First-principles data

Q: What does GGA-PBEsol give for face-centered cubic Pt (+3% uniaxial strain parallel to [111])?
A: The calculated band gap is 0.0 eV.
Measurements on unstrained Pt (Fm-3m) find a band gap of 0 eV (a metal, no gap).

Q: What does OFR2 give for orthorhombic ThTeF2 (Pmmn) (-2.4% [001] uniaxial strain, lateral dimensions fixed)?
A: The calculated band gap is 1.6 eV.

Q: What does HSE06 give for hexagonal NaBC (P63/mmc) (biaxial ε∥ = +1.5%, (0001) plane)?
A: The calculated band gap is 1.9 eV.

Task: estimate the HSE06 result for cubic SnPdYLi (F-43m).
Answer: calculated band gap 0.5 eV

Task: estimate the OFR2 result for cubic ordered NbW0.5Mo0.5 (Fm-3m).
Answer: calculated band gap 0.0 eV

Q: What does r²SCAN give for Cu2ZnGeS2Se2 (Fmm2)?
A: The calculated band gap is 0.4 eV.
In the lab, Cu2ZnGeS2Se2 (alloy, I-4) shows a band gap of 1.69 eV (film, external quantum efficiency edge).

Task: estimate the r²SCAN result for monoclinic SrGeNb2O8 (C2/m).
Answer: calculated band gap 4.4 eV

Task: estimate the HISS result for trigonal TiWSi3C5 (P3m1) (-2.4% uniaxial strain parallel to [11-20]).
Answer: calculated band gap 0.0 eV

Q: What does HSE06 give for monoclinic Ba2GeTe5 (Cm) (remark: doubtful)?
A: The calculated band gap is 0.9 eV.

Q: What does HSE06 give for rhombohedral Al4PAs2Sb (R3m) (+1% uniaxial strain parallel to [0001])?
A: The calculated band gap is 1.0 eV.

Q: What does TASK give for MoSSe (P3m1)?
A: The calculated band gap is 0.7 eV.
In experiments on MoSSe (P3m1), the optical gap is 1.68 eV (film, 1 layer, photoluminescence).

Q: What does GFN1-xTB (tight binding) give for rhombohedral Ge9C (R3m) (+1.6% uniaxial strain parallel to [0001])?
A: The calculated band gap is 0.0 eV.

Task: estimate the HSE06 result for zinc-blende ZnSe (+1.5% uniaxial strain parallel to [110]).
Answer: calculated band gap 2.4 eV
In the lab, unstrained ZnSe (F-43m) shows a band gap of 2.58 eV (298 K).

Q: What does M06-HF give for tetragonal AlAgSiS4 (I-4) (under biaxial strain of +1% in the (001) plane, other dimensions fixed)?
A: The calculated band gap is 9.1 eV.

Task: estimate the GGA-PBEsol result for rhombohedral ZnHgMg2Se4 (R3m).
Answer: calculated band gap 0.5 eV

Task: estimate the PBEsol+SOC result for trigonal Mo3Nb2HfN6 (P312).
Answer: calculated band gap 0.0 eV